DFT-r2SCAN run on orthorhombic Pd₆SiP (Amm2) finished: cell volume per atom = 14 Å^3/atom
r2SCAN+rVV10 run on cubic K₂AgPBr₆ (Fm3̄m) finished: cell volume per atom = 30 Å^3/atom
DFT-r2SCAN run on TiTeSe (P21/m) finished: cell volume per atom = 27 Å^3/atom
DFT-r2SCAN run on cubic Li₂MgRu (Fm3̄m) finished: cell volume per atom = 14 Å^3/atom
DFT-r2SCAN run on hexagonal SrRh₄Ga₆ (P6̄m2) finished: cell volume per atom = 17 Å^3/atom
r2SCAN+rVV10 run on monoclinic NbSe₂I₂ (C2/m) finished: cell volume per atom = 30 Å^3/atom
DFT-r2SCAN run on half-Heusler ScPdSb (F-43m) finished: cell volume per atom = 21 Å^3/atom
DFT-HSE06 run on CdAs2 (I4122) finished: cell volume per atom = 26 Å^3/atom
DFT-r2SCAN run on Ni2CuBe (Fm-3m) finished: cell volume per atom = 10 Å^3/atom
DFT-r2SCAN run on orthorhombic zinc silicon arsenide (Pna2₁) finished: cell volume per atom = 21 Å^3/atom
r2SCAN+rVV10 run on trigonal LiY₂RuI₂ (P3̄m1) finished: cell volume per atom = 27 Å^3/atom
r2SCAN+U run on MgCo2O4 (Fd-3m) finished: cell volume per atom = 9 Å^3/atom
rev-vdW-DF2 run on cubic BiRhTe (P2₁3) finished: cell volume per atom = 24 Å^3/atom
DFT-HSE06 run on KTaSe2 (P-6m2) finished: cell volume per atom = 22 Å^3/atom
DFT-r2SCAN run on rhombohedral lutetium orthophosphate (R3̄c), spin polarization neglected finished: cell volume per atom = 14 Å^3/atom [expt.: LuPO4 (I41/amd): volume 11.40 Å³/atom (diffraction)]
DFT-PBEsol run on hexagonal InNbS₂ (P6̄m2) finished: cell volume per atom = 19 Å^3/atom
DFT-r2SCAN run on tetragonal Li₂Al₇Si₃As₄ (I4̄m2) finished: cell volume per atom = 21 Å^3/atom
DFT-HSE06 run on trigonal Rb₂NaY(BO₃)₂ (P3̄m1) finished: cell volume per atom = 14 Å^3/atom
rev-vdW-DF2 run on tetragonal thorium nitride chloride (P4/nmm) finished: cell volume per atom = 19 Å^3/atom
r2SCAN+rVV10 run on cubic Pt₃Al (Pm3̄m) finished: cell volume per atom = 15 Å^3/atom
r2SCAN+rVV10 run on KBC4N4 (I41/a) finished: cell volume per atom = 17 Å^3/atom
r2SCAN+rVV10 run on rhombohedral RbClF₂ (R3̄m) finished: cell volume per atom = 18 Å^3/atom
DFT-r2SCAN run on trigonal Li₇Ba₃Au₂ (P3̄m1) finished: cell volume per atom = 30 Å^3/atom
HSE06+D3 run on příbramite (CuSbSe2) (Pnma) finished: cell volume per atom = 23 Å^3/atom